Crystal & Symmetry & System & Method & Remark & Result & experimental value \\
\hline
HfZrW4Mo2C6 & Pm & - & PET-OMat-S (machine-learned potential) & without LO-TO splitting & highest zone-center phonon frequency 699 cm⁻¹ & - \\
orthorhombic Bi$_{2}$Se$_{3}$ & Pnma & -1.5% biaxial strain parallel to (001) & r2SCAN & - & volume 29 Å³ per atom & unstrained Bi2Se3 (Pnma): volume = 28.11 Å³/atom (diffraction) \\
Au$_{7}$Al & I4/mmm & - & PET-OMAD-S (machine-learned potential) & - & elastic constant C44 28.08 GPa; Poisson's ratio (Hill average) 0.434; longitudinal speed of sound in a polycrystal 3.249 km/s; transverse speed of sound in a polycrystal 1.110 km/s; elastic Debye temperature 147.1 K & - \\
CH$_{3}$SiNO & Pnma & under 6 GPa & r2SCAN+D3(BJ) & - & longest distance from N to its first shell of neighbours 1.188 Å; change in volume -23.03 % & - \\
WMo$_{2}$VO$_{8}$ & P2/m & - & PBEsol & - & density of states within about 0.4 eV of the Fermi level 0.479 states/eV per atom & - \\
Zr$_{3}$Ni$_{4}$Zn$_{2}$ & C2/m & - & HSE06 & - & formation energy -0.4 eV per atom & - \\
CdMnAu$_{2}$ & Fm-3m & - & r2SCAN+SOC & - & net magnetic moment 1.1 μB per atom & - \\
ordered Y$_{3}$Sc$_{0.5}$In$_{0.5}$N$_{4}$ & P2/m & +0.8% [100] uniaxial strain & r2SCAN & - & lattice constant a 5.975 Å; lattice constant b 3.409 Å; lattice constant c 11.22 Å; density 5.938 g/cm³; mean distance to the nearest neighbour 2.393 Å; shortest distance from Sc to its first shell of neighbours 2.332 Å & - \\
SrCd$_{2}$N$_{2}$ & P-3m1 & - & r2SCAN & - & volume 17 Å³ per atom & - \\
SrCd$_{3}$Al$_{2}$ & P6/mmm & - & PBEsol & - & volume 23 Å³ per atom & - \\
WFe$_{2}$Ni & P4/mmm & -0.8% biaxial strain parallel to (001) & PBEsol & - & density of states within about 0.2 eV of the Fermi level 0.831 states/eV per atom; mean Fermi velocity 2.631 10⁵ m/s; spin polarisation near the Fermi level -33.59 %; largest spin moment on one atom 1.008 μB; magnetocrystalline anisotropy (positive for an easy axis) 0.100 meV/atom; magnetocrystalline anisotropy per volume (positive for an easy axis) 1.403 MJ/m³ & - \\
RhGa & P2$_{1}$3 & - & PET-MAD-S 1.6 (machine-learned potential) & - & volume 14 Å³ per atom & RhGa (Pm-3m): volume = 13.55 Å³/atom (diffraction) \\
Ir2Mo2Si3Ge & P4mm & - & r2SCAN+rVV10 & - & calculated band gap 0.0 eV & - \\
IBr$_{3}$ & P-1 & - & rev-vdW-DF2 & - & volume 34 Å³ per atom & - \\
Zr2Nb2CN & P3m1 & - & AM05+SOC & - & calculated band gap 0.0 eV & - \\
calcium-ferrite-type CaGa$_{2}$O$_{4}$ & Pnma & - & MN12-SX & - & calculated band gap 5.2 eV & - \\